Computed values

Au1 P1 S4 (I$\bar{4}$, #82) by optB86b-vdW => atomic volume 21.5 Å3/atom [expt.: Au1 P1 S4 (P-1): volume = 26.50 Å³/atom (diffraction)]
V2MoO8 (Pmn21) by r²SCAN+rVV10 => atomic volume 12.9 Å3/atom [expt.: V2MoO8 (Cmm2): volume = 13.18 Å³/atom (diffraction)]
Ac1 In1 Pt1 Sn2 (P4/nmm, #129) by DFT-r2SCAN => atomic volume 26.7 Å3/atom
delafossite LaCuO$_2$ (R$\bar{3}$m, #166) by DFT-r2SCAN => atomic volume 18.1 Å3/atom [expt.: volume = 18.10 Å³/atom (diffraction)]
Ge2 Pt1 (Pnnm, #58) by DFT-PBE => atomic volume 18.2 Å3/atom [expt.: volume = 17.39 Å³/atom (diffraction)]
Ni4 Sb3 Te3 (Pm, #6) by DFT-r2SCAN => atomic volume 21.6 Å3/atom
Ba4 Na2 O11 V2 (P$\bar{1}$, #2) by r²SCANh => atomic volume 16.6 Å3/atom
Al1 Pt1 Y1 (Pnma, #62) by DFT-r2SCAN => atomic volume 19.6 Å3/atom
Heusler Ni$_2$TiGa by DFT-r2SCAN => atomic volume 12.4 Å3/atom [expt.: volume = 12.71 Å³/atom (diffraction)]
Pb1 Pd3 (Pm$\bar{3}$m, #221) by DFT-r2SCAN => atomic volume 16.9 Å3/atom [expt.: volume = 16.16 Å³/atom (diffraction)]
La2ZnO4 (I4/mmm) by DFT-r2SCAN => atomic volume 14.7 Å3/atom
O4 Sn1 Sr2 (Pbam, #55) by DFT-r2SCAN => atomic volume 14.8 Å3/atom
C3 Tb2 W2 (C2/m, #12) by DFT-r2SCAN => atomic volume 14.9 Å3/atom
Lu3 Rh4 Ta13 (P4/mmm, #123), spin-paired calculation by DFT-r2SCAN => atomic volume 17.9 Å3/atom
B1 Ge1 O5 Tl1 (C2/c, #15) by DFT-r2SCAN => atomic volume 9.9 Å3/atom
Hg3S2F2 (I213) by r²SCAN+rVV10 => atomic volume 18.9 Å3/atom [expt.: volume = 19.26 Å³/atom (diffraction)]